DFT results

With DFT-PBEsol, we obtain for MgScCuZn [F-43m] an electronic DOS in a window of about ±0.2 eV centered on the Fermi energy of 0.534 states/eV per atom, an average Fermi velocity of 5.327 10⁵ m/s, a G_Hill of 45.38 GPa, a modulus of elasticity (Hill average) of 114.8 GPa, an elastic modulus C11 of 114.2 GPa and an elastic modulus C12 of 65.00 GPa.
With r²SCAN+SOC, we obtain for tetragonal NNbZr [#129] an electronic DOS in a window of about ±0.2 eV centered on the Fermi energy of 0.553 states/eV per atom.
Calculations on tetragonal BeCu2GeTe4 [#121] with DFT (LDA) yield an electronic DOS in a window of about ±0.2 eV centered on the Fermi energy of 0.177 states/eV per atom.
Calculations on tetragonal NiZn8 [#139] (on the lattice of NiAg8) with SOGGA yield an electronic DOS in a window of about ±0.2 eV centered on the Fermi energy of 0.413 states/eV per atom.
Calculations on L12 trinickel aluminide (+1.2% biaxial strain in the (110) plane) with SOGGA yield an electronic DOS in a window of about ±0.2 eV centered on the Fermi energy of 0.911 states/eV per atom, an average Fermi velocity of 2.356 10⁵ m/s, a near-EF spin polarization of -39.71 %, a maximum site-projected spin moment of 0.250 μB, an energy difference ΔE with respect to the unstrained lattice of 3.805 meV/atom and an average in-plane stress (tensile positive) of 4.832 GPa. As measured, unstrained Ni3Al (cubic Cu3Au type (L1_2), Pm-3m) has an ordered moment of 0.075 μB (for Ni, magnetisation).
With rev-vdW-DF2, we obtain for tetragonal CdPbSb4Sn2 [#82] an electronic DOS in a window of about ±0.2 eV centered on the Fermi energy of 0.459 states/eV per atom.
Calculations on tetragonal As2B3InSb2 [#115] (on the lattice of InB3P2Sb2) with AM05 yield an electronic DOS in a window of about ±0.2 eV centered on the Fermi energy of 0.048 states/eV per atom.
Calculations on orthorhombic AgAuCuSbSe4 [#16] with PBEsol+D3(BJ) yield an electronic DOS in a window of about ±0.2 eV centered on the Fermi energy of 0.611 states/eV per atom.
Calculations on rhombohedral Hf3N3Ta [#160] (on the lattice of Hf3ZrN3) with r²SCAN+D3(BJ)-ATM yield an electronic DOS in a window of about ±0.2 eV centered on the Fermi energy of 0.377 states/eV per atom.
Calculations on NbWSSe3 [P3m1] (at 8 GPa) with rev-vdW-DF2 yield an electronic DOS in a window of about ±0.2 eV centered on the Fermi energy of 0.469 states/eV per atom.
Calculations on tetragonal Au2BBaP [#107] with r²SCAN+D3(BJ)-ATM yield an electronic DOS in a window of about ±0.2 eV centered on the Fermi energy of 0.282 states/eV per atom.
Calculations on tetragonal NiPd3Si2 [#115] with DFT (LDA) (remark: doubtful) yield an electronic DOS in a window of about ±0.2 eV centered on the Fermi energy of 0.542 states/eV per atom.
With revTPSS, we obtain for hexagonal Co2GeNiSi [#187] an electronic DOS in a window of about ±0.2 eV centered on the Fermi energy of 0.877 states/eV per atom.
With r²SCAN+rVV10, we obtain for tetragonal Te2Ti3 [#139] (on the lattice of Hf3Te2) an electronic DOS in a window of about ±0.2 eV centered on the Fermi energy of 0.894 states/eV per atom.
With DFT-PBEsol, we obtain for tetragonal Au3Mg2W [#123] an electronic DOS in a window of about ±0.2 eV centered on the Fermi energy of 0.447 states/eV per atom, an intraband plasma frequency ωp (isotropic average) of 5.912 eV, a ħω_p,ab of 6.657 eV, an ωp ∥ c of 4.027 eV, a direction-averaged ρλ of 10.88 10⁻¹⁶ Ω m² and a resistivity–mean free path product in the basal plane of 9.181 10⁻¹⁶ Ω m².
With DFT-PBEsol, we obtain for AgCu [Amm2] an electronic DOS in a window of about ±0.2 eV centered on the Fermi energy of 0.330 states/eV per atom.
With DFT (LDA), we obtain for Mg2Zr2Al [I4/mmm] an electronic DOS in a window of about ±0.2 eV centered on the Fermi energy of 0.631 states/eV per atom.
Calculations on triclinic AlIn [#2] (on the lattice of InSn) with DFT-PBEsol yield an electronic DOS in a window of about ±0.2 eV centered on the Fermi energy of 0.479 states/eV per atom, an average Fermi velocity of 12.97 10⁵ m/s, an intraband plasma frequency ωp (isotropic average) of 10.01 eV and a direction-averaged ρλ of 7.321 10⁻¹⁶ Ω m².
With DFT-r2SCAN, we obtain for tetragonal Au3Ni [#123] an electronic DOS in a window of about ±0.2 eV centered on the Fermi energy of 0.569 states/eV per atom, an intraband plasma frequency ωp (isotropic average) of 5.932 eV, a ħω_p,ab of 5.856 eV, an ωp ∥ c of 6.081 eV, a direction-averaged ρλ of 10.37 10⁻¹⁶ Ω m² and a resistivity–mean free path product in the basal plane of 10.48 10⁻¹⁶ Ω m².
Calculations on tetragonal Nb2Tl [#139] with r²SCAN+SOC yield an electronic DOS in a window of about ±0.2 eV centered on the Fermi energy of 0.760 states/eV per atom and an average Fermi velocity of 3.527 10⁵ m/s.
With optPBE-vdW, we obtain for orthorhombic Mo2NbSi4V [#25] an electronic DOS in a window of about ±0.2 eV centered on the Fermi energy of 0.598 states/eV per atom.
Calculations on orthorhombic AgGeY2 [#38] with DFT-HSE06 yield an electronic DOS in a window of about ±0.2 eV centered on the Fermi energy of 0.453 states/eV per atom, an average Fermi velocity of 3.489 10⁵ m/s, a G_Hill of 45.14 GPa, a modulus of elasticity (Hill average) of 112.4 GPa, a Poisson's ratio (Voigt–Reuss–Hill average) of 0.245 and a polycrystalline longitudinal elastic wave velocity vl of 4.678 km s⁻¹.
With vdW-DF3-opt2, we obtain for GaAl2PAs2 [Immm] an electronic DOS in a window of about ±0.2 eV centered on the Fermi energy of 0.422 states/eV per atom.
With AM05, we obtain for tetragonal Fe2IrZn [#123] an electronic DOS in a window of about ±0.2 eV centered on the Fermi energy of 0.652 states/eV per atom, an average Fermi velocity of 3.941 10⁵ m/s, a near-EF spin polarization of -28.65 % and a maximum site-projected spin moment of 2.741 μB.
With DFT-PBEsol, we obtain for tetragonal TiV3 [#123] an electronic DOS in a window of about ±0.2 eV centered on the Fermi energy of 1.964 states/eV per atom, an average Fermi velocity of 3.142 10⁵ m/s, a G_Hill of 31.33 GPa, a modulus of elasticity (Hill average) of 88.57 GPa, an elastic modulus C11 of 213.6 GPa and an elastic modulus C12 of 158.4 GPa.
With DFT-r2SCAN, we obtain for trigonal GeTe2Y3 [#164] an electronic DOS in a window of about ±0.2 eV centered on the Fermi energy of 0.331 states/eV per atom, an intraband plasma frequency ωp (isotropic average) of 3.821 eV, a ħω_p,ab of 3.857 eV, an ωp ∥ c of 3.748 eV, a direction-averaged ρλ of 24.03 10⁻¹⁶ Ω m² and a resistivity–mean free path product in the basal plane of 23.63 10⁻¹⁶ Ω m².
Calculations on ScAg2Ga [P4/mmm] with DFT-PBEsol yield an electronic DOS in a window of about ±0.2 eV centered on the Fermi energy of 0.450 states/eV per atom, an average Fermi velocity of 5.254 10⁵ m/s, a G_Hill of 16.33 GPa, a modulus of elasticity (Hill average) of 46.22 GPa, an elastic modulus C11 of 98.55 GPa and an elastic modulus C12 of 88.68 GPa.
With HSEsol+SOC, we obtain for tetragonal Mo5Ta3 [#99] an electronic DOS in a window of about ±0.2 eV centered on the Fermi energy of 0.423 states/eV per atom.
With DFT-PBEsol, we obtain for Fe2P-type GePd2 (+3% biaxial strain in the (0001) plane) an electronic DOS in a window of about ±0.2 eV centered on the Fermi energy of 0.247 states/eV per atom, an energy difference ΔE with respect to the unstrained lattice of 5.048 meV/atom and an average in-plane stress (tensile positive) of 1.617 GPa.
With DFT-r2SCAN, we obtain for tetragonal AgMg2Ni [#123] an electronic DOS in a window of about ±0.2 eV centered on the Fermi energy of 0.451 states/eV per atom, an average Fermi velocity of 6.463 10⁵ m/s, an intraband plasma frequency ωp (isotropic average) of 6.996 eV, a ħω_p,ab of 6.855 eV, an ωp ∥ c of 7.270 eV and a direction-averaged ρλ of 8.704 10⁻¹⁶ Ω m².
With vdW-DF3-opt2, we obtain for trigonal C2N3Nb2W3 [#156] an electronic DOS in a window of about ±0.2 eV centered on the Fermi energy of 0.210 states/eV per atom.
Calculations on tetragonal SeTa2 [#129] with DFT-PBEsol yield an electronic DOS in a window of about ±0.2 eV centered on the Fermi energy of 0.654 states/eV per atom, an intraband plasma frequency ωp (isotropic average) of 2.897 eV, a ħω_p,ab of 3.121 eV, an ωp ∥ c of 2.387 eV, a direction-averaged ρλ of 18.30 10⁻¹⁶ Ω m² and a resistivity–mean free path product in the basal plane of 16.09 10⁻¹⁶ Ω m².